Task: estimate the r²SCAN-L result for CuAl (Pm-3m).
Answer: atomic volume 13 A^3/atom
In experiments on CuAl (C2/m), the volume is 14.03 Å³/atom (diffraction).

Q: What does DFT-PBEsol give for Rh2PtCu3 (Amm2)?
A: The atomic volume is 13 A^3/atom.